Simulation summary

Formula & Symmetry & System & Method & Mean atomic volume [Å³ per atom] & experimental value \\
\hline
cubic Mg2C (dimagnesium carbide) & Fm-3m, cubic & - & r2SCAN meta-GGA & 13.3 & - \\
tetragonal TaW2B2 & P4/mbm, tetragonal & - & r2SCAN meta-GGA & 11.8 & - \\
rhombohedral AlHgSbTe & R3m, rhombohedral & - & DFT (PBEsol) & 31.6 & - \\
epsilon-nickel nitride & - & +1.2% biaxial strain in the (10-10) plane & r2SCAN meta-GGA & 9.7 & - \\
orthorhombic In4NAs3 & Pmm2, orthorhombic & - & r2SCAN+D3(BJ)-ATM+SOC & 24.3 & - \\
MgTa2C & P63/mmc & - & r2SCAN-L & 15.6 & - \\
CaFCl & R-3m & - & SevenNet-0+D3(BJ) (machine-learned potential) & 20.6 & CaFCl (P4/nmm): volume = 17.23 Å³/atom (diffraction) \\
tetragonal InAgCa2 & P4/mmm, tetragonal & - & optB88-vdW & 26.8 & - \\
ZrVAg & P4/nmm & - & AM05 & 17.2 & - \\
trigonal GaInP2 & P3m1, trigonal & at 1.5 GPa & GFN1-xTB (tight binding) & 23.6 & - \\
cubic W4NbZr & F-43m, cubic & - & r2SCAN meta-GGA & 18.0 & - \\
monoclinic GaPt2Ca2 & C2/m, monoclinic & - & HISS & 21.3 & - \\
wurtzite zinc(II) selenide & P63mc, hexagonal & -4.5% biaxial strain in the (10-10) plane & r2SCAN+D4 & 21.4 & unstrained ZnSe (P63mc): volume = 22.39 Å³/atom (diffraction) \\
tetragonal NbZrSb & I4/mmm, tetragonal & - & r2SCAN+D3(BJ)+SOC & 20.8 & - \\
2H-tungsten diselenide & - & - & r2SCAN+rVV10+SOC & 20.7 & volume = 20.26 Å³/atom (diffraction) \\
LuRu3B2 & P6/mmm & - & PET-OMat-S (machine-learned potential) & 13.0 & volume = 12.88 Å³/atom (diffraction) \\
monoclinic GeSi3C6 & Cm, monoclinic & at 15 GPa & HSEsol & 9.0 & - \\
PS2 & C2/m & - & MACE-MPA-0+D3(BJ) (machine-learned potential) & 21.3 & - \\
tetragonal RuV & P4/mmm, tetragonal & - & rMS-RPBEl & 13.4 & volume = 13.55 Å³/atom (diffraction) \\
tetragonal SrS3 (strontium trisulfide) & P-421m, tetragonal & - & DFT-LDA & 20.5 & - \\
tetragonal HgPtTi & P4/nmm, tetragonal & - & r2SCAN meta-GGA & 17.8 & - \\
tetragonal ZnSiN2 (zinc silicon nitride) & I-42d, tetragonal & -0.5% biaxial strain in the (001) plane & r2SCAN meta-GGA & 10.2 & - \\
rhombohedral ZnCd2BeTe4 & R3m, rhombohedral & +3% biaxial strain in the (0001) plane & r2SCAN meta-GGA & 31.6 & - \\
rhombohedral Sr2BN2H & R-3m, rhombohedral & - & PET-MAD-S 1.6 (machine-learned potential) & 18.5 & - \\
tetragonal InSbO4 (indium antimonate) & I41/amd, tetragonal & - & MS2 & 13.6 & - \\
BaMnSO & P21/m & +2% biaxial strain in the (010) plane & r2SCAN meta-GGA & 20.8 & - \\
orthorhombic AlTaZr & Imma, orthorhombic & - & PET-OMAD-S (machine-learned potential) & 18.7 & - \\
orthorhombic Al2In2NP3 & Amm2, orthorhombic & -3% biaxial strain in the (001) plane & MACE-MPA-0+D3(BJ) (machine-learned potential) & 19.2 & - \\
triclinic AlCdCl4 & P-1, triclinic & - & r2SCAN+D3(BJ) & 27.1 & - \\
rhombohedral MoNb3S8 & R3m, rhombohedral & +3% biaxial strain in the (0001) plane & rVV10 & 20.4 & - \\
monoclinic HgCu2SiSeTe3 & Cm, monoclinic & -1.2% uniaxial strain along [100] & r2SCAN meta-GGA & 26.5 & - \\
tetragonal LiNa2PSe4 & I-4, tetragonal & - & r2SCAN meta-GGA & 24.8 & - \\